First-principles data

| Formula | Space group | Case | Method | Remark | Result | expt. |
|---|---|---|---|---|---|---|
| FeCoAl2 | Pmma, orthorhombic | - | DFT (r2SCAN) | - | D(E) averaged from about 0.4 eV below to about 0.4 eV above E_F 0.584 states/eV per atom; spin polarisation in the vicinity of the Fermi level -59.75 %; maximum site-projected spin moment 0.828 Bohr magnetons | - |
| Sr2CrNbO6 | C2/m | - | LDA+U | not the ground state | calculated largest energy gap near the Fermi level 1.727 eV; calculated E_gap (HOMO-LUMO) 1.727 eV | Sr2CrNbO6 (Fm-3m): band gap = 2.36 eV (diffuse reflectance) |
| In5AsSb4 | I-4, tetragonal | (1 0 0) surface, 20.3 Å thick layer | WC | - | VBM depth below vacuum 4.20 eV | - |
| V3PtN | C2/m, monoclinic | (1 1 0) surface, 10.6 Å thick layer | hybrid DFT (HSE06) | doubtful: it includes the strain energy of another functional's geometry | surface formation energy 2.63 J/m^2 | - |
| Hf3ZrC2N2 | C2/m, monoclinic | - | DFT (r2SCAN) | - | shortest interatomic distance 2.261 Å | - |
| ZrCo6Si6 | P6/mmm | - | DFT (LDA) | doubtful: the average over energy may be far from the value at the Fermi level itself, and can even change the other way | D(E) averaged from about 0.4 eV below to about 0.4 eV above E_F 0.645 states/eV per atom | - |
| GdAl | - | (110) film, about 8 Å thick, with Mg for the outermost Al | DFT (r2SCAN) | - | vacuum work function 3.80 eV | - |
| BaPtZnIn | R3m, rhombohedral | - | MACE-MPA-0 (machine-learned potential) | - | mean atomic volume 27.1 A^3/atom | - |
| La4RuAu | C2/c, monoclinic | (0 0 1) surface, 12.2 Å thick layer | DFT (r2SCAN) | - | D(E) averaged from about 0.2 eV below to about 0.2 eV above E_F 1.013 states/eV per atom | - |
| Y4Sb2PBi | P4/mmm, tetragonal | - | LAK | doubtful: it includes the strain energy of another functional's geometry | energy relative to the composition-weighted average of Y4Sb3Bi and Y4P3Bi in their Pm-3m forms 55.35 meV atom⁻¹ | - |
| K2Na3LiNi2O4 | C222, orthorhombic | - | hybrid DFT (HSE06) | - | mean atomic volume 15.6 A^3/atom | - |
| Hf3Ni2Zn9 | Immm, orthorhombic | - | DFT (r2SCAN) | - | D(E) averaged from about 0.4 eV below to about 0.4 eV above E_F 0.440 states/eV per atom | - |